Grüneisen parameter at 300 K, by material and method

face-centered cubic Th. In the lab it is 1.26 and 1.3 (from cV/beta extrapolated to 0 K). Calculations give 1.47 with r2SCAN, quasi-harmonic to first order.

Be (P63/mmc). In the lab it is 1.18 (hcp), 1.16, 1.2 (295 K, experimental ambient value of the thermodynamic parameter) and 1.17 (at normal volume (V/V0 = 1)). Calculations give 1.376 with PET-OMAD-S (machine-learned potential), 1.135 with DFT (PBEsol), 1.16 with DFT (PBE) and 1.099 with r2SCAN meta-GGA.

rock-salt LiCl (Fm-3m). In the lab it is 1.821 (rock salt, 295 K, from measured expansion, bulk modulus and Cp, ultrasonic pulse), 1.69 (NaCl structure, 298 K, thermal expansion data) and 1.809 (rock salt, 295 K). Calculations give 2.059 with PET-OMAD-S (machine-learned potential), 2.131 with DFT (PBE), 1.804 with DFT-LDA and 1.863 with DFT (PBEsol).

manganosite (MnO). Experiment gives 1.498 (rock salt, 296 K, pulse ultrasonics). Calculations give 1.71 with a learned potential, quasi-harmonic to first order, on a structure that the potential relaxed and DFT didn't.

Rh (Fm-3m). Measurements give 2.29 (298 K) and 2.26. Calculations give 2.293 with DFT (PBEsol), 2.334 with DFT (PBE), 2.391 with PET-OMAD-S (machine-learned potential), 2.295 with DFT-LDA and 2.371 with r2SCAN meta-GGA.

La3Te4 (I-43d). Experiment gives 1.76 (295 K, experimental thermodynamic value from Delaire et al. 2009). Calculations give 1.96 with PBEsol, quasi-harmonic to first order, 2.04 with r2SCAN+rVV10, 2.06 with a learned potential, quasi-harmonic to first order, on a structure that the potential relaxed and DFT didn't and 2.17 with r2SCAN, quasi-harmonic to first order.

In (I4/mmm). Measurements give 2.48 (295 K, thermodynamic), 2.24 and 2.35 (tetragonal, 293 K). Calculations give 2.478 with DFT (PBEsol).

InBi (P4/nmm). Experiment gives 0.6 (B10 tetragonal, 298 K, approximate value). Calculations give 0.93 with r2SCAN+rVV10.

BaCu2Se2 (Pnma). In the lab it is 2.03 (295 K, heat capacity with expansion and bulk modulus from synchrotron XRD). Calculations give 1.99 with a learned potential, quasi-harmonic to first order, on a structure that the potential relaxed and DFT didn't.

dhcp La (P63/mmc). Measurements give 0.7 and 1 (approximate). Calculations give 0.226 with DFT (PBEsol).

rock-salt NaCl (Fm-3m). Measurements give 1.55 (at normal volume (V/V0 = 1)). Calculations give 1.547 with PET-OMAD-S (machine-learned potential), 1.643 with DFT (PBEsol), 1.58 with r2SCAN+rVV10, quasi-harmonic to first order, 1.612 with DFT-LDA and 1.706 with DFT (PBE).

tellurobismuthite (Bi2Te3). In the lab it is 1.5 and 1.6 (average over Brillouin zone). Calculations give 0.93 with r2SCAN+rVV10 and 0.92 with r2SCAN+rVV10, quasi-harmonic to first order.